DFT results

formula & space group & case & experimental value & functional & remark & result \\
\hline
tantalum titanium carbide (Ta3Ti2C5) & No. 12 & neutral V_{C} defect (site 3 of 3), supercell of 30 atoms & - & PBEsol & - & mean outward relaxation of the nearest neighbours around the defect 0.084 angstrom; largest displacement magnitude among host-lattice atoms 0.088 angstrom \\
TaTi3Si2Ge2 & No. 47 & neutral Ti_{Ta} defect, supercell of 32 atoms & - & PBE & - & mean outward relaxation of the nearest neighbours around the defect -0.009 angstrom; largest displacement magnitude among host-lattice atoms 0.033 angstrom \\
C14 Laves phase TiFe2 & P63/mmc & Mn substituting for Ti, 25% Mn & - & PBE & doubtful & electronic density of states near the Fermi level (within about 0.4 eV) 1.015 states/eV per atom; DOS spin polarization near E_F -0.85 %; net spin magnetisation per cell 14.15 Bohr magnetons; highest spin moment of any atom 3.168 Bohr magnetons \\
CrB-type ZrNi & - & (001) face, t_film = 6.1 Å & - & PBEsol & - & work function 3.3 eV \\
titanium niobium carbide (TiNbC) & No. 156 & - & - & PET-OMAD-S (machine-learned potential) & doubtful: the cell is unstable against strain in DFT & Hill shear modulus 71.25 GPa; Young's modulus (Voigt–Reuss–Hill average) 186.6 GPa; C11 344.3 GPa; C12 85.00 GPa; C13 83.56 GPa; C33 283.0 GPa \\
Hf2ZrS3Se3 & - & neutral Zr_{Hf} defect (next to 5 S and 1 Se) in a sheet, supercell of 27 atoms & - & PBE & - & calculated largest energy gap near the Fermi level 0.661 eV; calculated electronic gap between occupied and empty levels 0.661 eV \\
TiSiC2 & No. 8 & N_{C} defect (site 8 of 8), 1/24 substitution & - & r2SCAN & - & cell length a 5.523 angstrom; b 3.189 angstrom; cell parameter along the c axis 21.26 angstrom; mean dopant–neighbour distance over the 4 closest atoms 1.979 angstrom; relative variation of the volume per atom -0.352 % \\
Sr2CuO3 (distrontium cuprate) & No. 71 & - & volume = 14.54 Å³/atom (diffraction) & SevenNet-0 (machine-learned potential) & - & average volume per atom 15 Å³/atom \\
FeCoNi & I4mm & Al substituting for Co, 1 in 9 & - & SevenNet-l3i5 (machine-learned potential) & - & energy of substitution -1.0 eV \\
Ga2AlAsSb2 & No. 156 & - & - & SCAN & doubtful: it includes the strain energy of another functional's geometry & formation energy from the elements -0.2 eV atom⁻¹ \\
K2O6BrCl & R3m & neutral K vacancy (site 1 of 2), 70-atom cell, from the pure elements & - & LDA & doubtful: it includes the strain energy of another functional's geometry & formation enthalpy 5.4 eV \\
Sn4Se5S3 & No. 8 & two-dimensional (2D) nanosheet, number of layers: 1 & - & r2SCAN+D3(BJ)-ATM & - & hole effective mass m_h* harmonically averaged over directions 0.426 m_e \\
SiSe2 (silicon diselenide) & No. 122 & (110) face, t_film = 10.6 Å & - & WC & doubtful: it includes the strain energy of another functional's geometry & surface energy 0.6 J/m2 \\
hafnium molybdenum nitride (HfMoN2) & No. 187 & (11-20) face, t_film = 5.9 Å & - & PBEsol & - & electronic density of states near the Fermi level (within about 0.2 eV) 0.647 states/eV per atom \\
Rb2SiBrI5 & No. 107 & (100) face, t_film = 15.8 Å & - & PBEsol & - & surface energy 0.1 J/m2 \\
ZrTiGe2O8 & No. 71 & - & - & PBEsol & - & average volume per atom 11 Å³/atom \\
intermetallic NbMo2 & No. 164 & (0001) face, t_film = 14.0 Å & - & PBE & - & surface energy 3.1 J/m2 \\
Cu2Sb-type manganese aluminum germanide & - & (001) face, t_film = 5.8 Å & - & r2SCAN & - & electronic density of states near the Fermi level (within about 0.2 eV) 0.469 states/eV per atom; DOS spin polarization near E_F -19.83 %; highest spin moment of any atom 3.374 Bohr magnetons \\
GeSi3O8 & No. 47 & Ga_{Si} defect (site 2 of 3), 1/12 substitution & - & LDA & doubtful: it includes the strain energy of another functional's geometry & energy of substitution 4.5 eV \\
lead tin selenide (PbSn2Se3) & No. 164 & (11-20) face, t_film = 8.5 Å & - & PBEsol & - & surface energy 0.3 J/m2 \\
Hf3As2S3 & No. 189 & (10-10) face, t_film = 18.5 Å & - & r2SCAN & - & electronic density of states near the Fermi level (within about 0.2 eV) 0.114 states/eV per atom \\
tetragonal LaC2 & I4/mmm & - & - & PBE+D3(BJ) & - & electronic density of states near the Fermi level (within about 0.2 eV) 0.336 states/eV per atom; avg. Fermi velocity v_F 7.288 10⁵ m/s \\
ZrF2 (zirconium difluoride) & - & two-dimensional (2D) nanosheet & - & PBEsol & - & ionization potential (IP) 4.3 eV \\
Ag & - & (111) film, about 9 Å thick, with Pd for the outermost Ag & - & PBEsol & - & average nearest-neighbor distance 2.762 angstrom; out-of-plane distance between the outermost atoms 6.747 angstrom; nearest-neighbour separation between a substitutional atom and the host film 2.762 angstrom \\
Sc2Te3 & R-3m & sheet, 2 layers & - & HSE06 & - & calculated smallest direct gap 1.847 eV \\
intermetallic NaLiHg & No. 187 & - & - & TPSS & - & electronic density of states near the Fermi level (within about 0.4 eV) 0.459 states/eV per atom \\
Hf2Ti3N5 & C2/m & O substituting for N (site 1 of 3), 1 in 15 & - & LDA & doubtful: it includes the strain energy of another functional's geometry & energy of substitution -1.8 eV \\
InGaN2 & - & (11-20) film, about 8 Å thick (on the ordered crystal's own axes), with Bi for the outermost In & - & rSCAN & - & calculated E_g 1.8 eV \\
intermetallic LuGa3 & - & thin film exposing the (111) face, roughly 10 Å in thickness, outermost Ga sites occupied by Tl & - & PBE+D3(BJ) & - & electronic density of states near the Fermi level (within about 0.2 eV) 0.461 states/eV per atom \\
Rb2GeS3 & No. 12 & Br_{S} defect (site 1 of 3), 16.7% Br substitution & - & PBEsol0 & - & calculated electronic gap between occupied and empty levels 1.618 eV; net spin magnetisation per cell 1 Bohr magnetons; highest spin moment of any atom 0.251 Bohr magnetons \\
MgAgAs-type hafnium nickel tin & - & (110) face, t_film = 4.3 Å & - & PW91 & doubtful: it includes the strain energy of another functional's geometry & surface energy 1.8 J/m2 \\
intermetallic Ru3RhAl4 & No. 229 & neutral Al_{Rh} defect, supercell of 32 atoms & - & r2SCAN & - & mean outward relaxation of the nearest neighbours around the defect 0.099 angstrom; largest displacement magnitude among host-lattice atoms 0.099 angstrom \\